Computed values

According to DFT (r2SCAN), the (010) surface of ordered BeCd0.5Zn0.5Te1.5Se0.5 [#8] (8.2 Å film) has an IP of 5.8 eV.

According to HSE06@PBE, a 2D sheet of As2Te3 (arsenic telluride) has an electron affinity of 3.3 eV.

According to DFT (PBE), ordered Hf0.5Zr0.5VH4 [#166] has a formation enthalpy of -0.3 eV per atom.

At the DFT (r2SCAN) level, the (100) surface of ordered AlP0.4As0.6 [#119] (5.9 Å film) shows a mean nearest-neighbor separation of 2.383 Å, a height difference between the highest and lowest nuclei in the film of 4.438 Å and a closest atom–atom distance of 2.332 Å.

According to DFT (PBEsol), BiYCl6 [#123] has a mixing enthalpy with respect to Pm-3m BiCl3 and Pm-3m YCl3 of 13.7 meV per atom.

According to DFT (r2SCAN), a magnesium-on-indium substitution (Mg_{In}) (site 2 of 3) in ordered In0.6Al0.4As [#160] (1 in 12) has a lattice parameter a of 4.176 Å, a lattice parameter c of 51.70 Å, a mean dopant–neighbour distance over the 4 closest atoms of 2.561 Å and a relative variation of the volume per atom of -0.533 %.

According to DFT (PBEsol), the (10-10) surface of MoVC2 [#166] (4.3 Å film) has an electronic DOS in a window of about ±0.2 eV centered on the Fermi energy of 0.564 states/eV per atom.

According to DFT (PBEsol), a nitrogen-on-oxygen substitution (N_{O}) (site 1 of 4) in ordered Hf0.5Ti0.5O2 [#11] (1 in 16) has a net spin magnetization integrated over the cell of 1 Bohr magnetons and a maximum local spin moment of 0.535 Bohr magnetons.

At the DFT (PBE) level, Cu substituting for Zn in Zn2GaAl3O8 [R-3m] (1 in 4) shows a lattice parameter a of 5.799 Å, a lattice parameter c of 14.46 Å, a mean dopant–neighbour distance over the 4 closest atoms of 1.991 Å and a relative variation of the volume per atom of -0.048 %.

At the PW91 level, the (110) surface of elpasolite CrKRb2F6 (9.5 Å film) shows a maximum local spin moment of 2.773 Bohr magnetons.

According to DFT (PBE), the (010) surface of Ge5Si [#44] (12.1 Å film, hydrogen-capped) has an electron affinity of 3.8 eV.

At the DFT (r2SCAN) level, the (001) surface of ordered Zr0.5Ti0.5Si2 [#13] (8.5 Å film) shows an E_vac − E_F of 4.0 eV.

According to PBE+D3(BJ), a sheet of WMo2ReS8 [Pm] (2 layers) has an electronic DOS in a window of about ±0.2 eV centered on the Fermi energy of 0.403 states/eV per atom.

At the DFT (PBEsol) level, PbZnPdRu [#99] shows a lowest zone-center optical phonon frequency (negative if imaginary) of 86.77 1/cm.

In the lab, GeSe (orthorhombic layered, Pnma) shows an ionisation energy of 5.48 eV (XPS). At the DFT (r2SCAN) level, a 2D sheet of alpha-germanium selenide [#62] (2 layers) shows an IP of 4.7 eV.

At the DFT (PBE) level, the (001) surface of W2C [Pbcn] (7.8 Å film) (remark: doubtful: it includes the strain energy of another functional's geometry) shows a surface energy σ of 3.4 J/m².